PET-OMat-S (machine-learned potential) gives Sn4BiAs2 (space group No. 1) a volume of 31.7 Å³/atom.
PET-MAD-S 1.6 (machine-learned potential) gives ordered In0.6Ga0.4As0.6Sb0.4 (space group No. 119) ([100] axis strained uniaxially by -1.6%) a volume of 28.4 Å³/atom.
r2SCAN+rVV10 predicts that Pt2Ni3Pb4 (space group No. 156) has a volume of 18.7 Å³/atom.
r²SCAN predicts that Mn8Sn (space group No. 139) ([001] axis strained uniaxially by +1%) has a volume of 11.6 Å³/atom.
r²SCAN gives InScSe2 (space group P4/mmm) a volume of 23.6 Å³/atom.
DFT-LDA predicts that W2Mo5 (space group No. 139) has a volume of 15.2 Å³/atom.
PET-OMAD-S (machine-learned potential) gives Ba2Ag4InSn3 (space group No. 115) a volume of 25.8 Å³/atom.
MACE-MPA-0 (machine-learned potential) predicts that HfTi2Pt (space group Ama2) has a volume of 17.2 Å³/atom.
r²SCAN gives cubic Laves phase TiCr2 (at 8 GPa) a volume of 12.7 Å³/atom. Measurements on TiCr2 (P63/mmc) at ambient pressure find a volume of 14.05 Å³/atom (diffraction).
r²SCAN gives Ti6CrOsRu4 (space group No. 71) (remark: doubtful) a volume of 14.5 Å³/atom.
HSE predicts that MgV5O12 (space group No. 5) has a volume of 13.6 Å³/atom.
PET-MAD-S 1.6+D3(BJ) (machine-learned potential) gives HgGa4As4Se (space group R3m) (+3.6% uniaxial strain along [1-100]) a volume of 24.0 Å³/atom.